V2Ta3CN4 [P-6m2] | r²SCAN | volume 10 Å³ per atom
ZnS [P42/mnm] | PBEsol+D3(BJ) | volume 20 Å³ per atom; vs lab value: ZnS (10-layer polytype, P63mc): volume = 19.76 Å³/atom (diffraction)
Pb9Sn2Si [P3m1] | HSE06 | volume 39 Å³ per atom
CsHSe [Ama2] | PBEsol | volume 31 Å³ per atom
MoCoTi [Imma] | HSE06 | volume 14 Å³ per atom
ZnAuRuZr [Pmmm] | SevenNet-l3i5 (machine-learned potential) | volume 17 Å³ per atom
Zn2CuSc [Fm-3m] | PBEsol | volume 15 Å³ per atom
In2Ga3AsBi4 [R3m] | PET-OMat-S+D3(BJ) (machine-learned potential) | volume 33 Å³ per atom
Lu2HfN3 [P-3m1] | HSE12 | volume 13 Å³ per atom
Bi5Ga2In3 [R3m] | PET-OMAD-S (machine-learned potential) | volume 35 Å³ per atom
Mn2CoFe3 [P4/mmm], at a pressure of 2.5 GPa | PBEsol (remark: doubtful) | volume 10 Å³ per atom
InAg2Y [I4/mmm] | PET-MAD-S 1.6 (machine-learned potential) | volume 21 Å³ per atom; vs lab value: InAg2Y (Fm-3m): volume = 20.66 Å³/atom (diffraction)
NiPt2Co [P2/m], (001) plane strained biaxially by +2.4% | r²SCAN | volume 14 Å³ per atom
Ta3C2S [P63/mmc] | MACE-MPA-0 (machine-learned potential) | volume 13 Å³ per atom
La2TeSeS [P2/m] | LDA | volume 32 Å³ per atom
In3SbSe2 [I4/mmm], uniaxially strained by +2.4% along [110] | HSE06 | volume 26 Å³ per atom